According to r2SCAN+rVV10, the point defect S_I in BaH4O2I2 (C2/c) (substitution level 1/8) has a theoretical widest gap near the Fermi level of 2.918 eV and a theoretical gap between filled and empty levels of 1.104 eV. According to DFT-HSE06, SrZrP2O8 (P-1) has a theoretical widest gap near the Fermi level of 6.127 eV and a theoretical gap between filled and empty levels of 6.127 eV. At the DD-r2SCANH level, N substituting for P (site 1 of 8) in In5Al3P8 (Cm) (1 in 16) shows a theoretical widest gap near the Fermi level of 1.285 eV and a theoretical gap between filled and empty levels of 1.285 eV. At the optPBE-vdW level, the point defect Sb_Ge in Ag2GeSSe2 (Cmc21) (substitution level 1/6) shows a theoretical widest gap near the Fermi level of 0.400 eV and a theoretical gap between filled and empty levels of 0.000 eV. At the DFT (LDA) level, ordered ZnS0.75Te0.25 (Amm2) shows a theoretical widest gap near the Fermi level of 0.505 eV and a theoretical gap between filled and empty levels of 0.505 eV. According to DFT (LDA), the point defect Pb_Sn (site 3 of 3) in ZrSn3S8 (P3m1) (dopant: Pb, 16.7%) has a theoretical widest gap near the Fermi level of 0.568 eV and a theoretical gap between filled and empty levels of 0.568 eV. In the lab, undoped PbSnO3 (Fd-3m) shows a band gap of 2.8 eV (powder, UV-vis diffuse reflectance). According to DFT-HSE06, the point defect Al_Sn in lead metastannate (PbSnO3) (R-3c) (substitution level 1/6) has a theoretical widest gap near the Fermi level of 3.167 eV and a theoretical gap between filled and empty levels of 0.000 eV. At the DFT (LDA) level, InGa3Se3S (R3m) shows a theoretical widest gap near the Fermi level of 0.633 eV and a theoretical gap between filled and empty levels of 0.633 eV. At the HISS+SOC level, In8Te3Se4S (P3m1) shows a theoretical widest gap near the Fermi level of 0.909 eV and a theoretical gap between filled and empty levels of 0.909 eV. When undoped AgAlO2 (3-layer polytype, R-3m) is measured, the band gap is 3.2 eV (powder, diffuse reflectance). At the HSEsol level, Co substituting for Ag in delafossite AgAlO2 (R-3m) (1 in 7) shows a theoretical widest gap near the Fermi level of 1.964 eV, a theoretical gap between filled and empty levels of 1.964 eV, a net spin moment of the cell of 2 μB and a largest spin moment on one atom of 2.084 μB. At the DFT-HSE06 level, Mg4Zn4S7Se (P3m1) shows a theoretical widest gap near the Fermi level of 3.144 eV and a theoretical gap between filled and empty levels of 3.144 eV. According to HISS, the point defect Au_Si in sinoite (disilicon dinitride oxide) (substitution level 1/16) has a theoretical widest gap near the Fermi level of 3.841 eV, a theoretical gap between filled and empty levels of 2.334 eV, a net spin moment of the cell of 1 μB and a largest spin moment on one atom of 0.332 μB.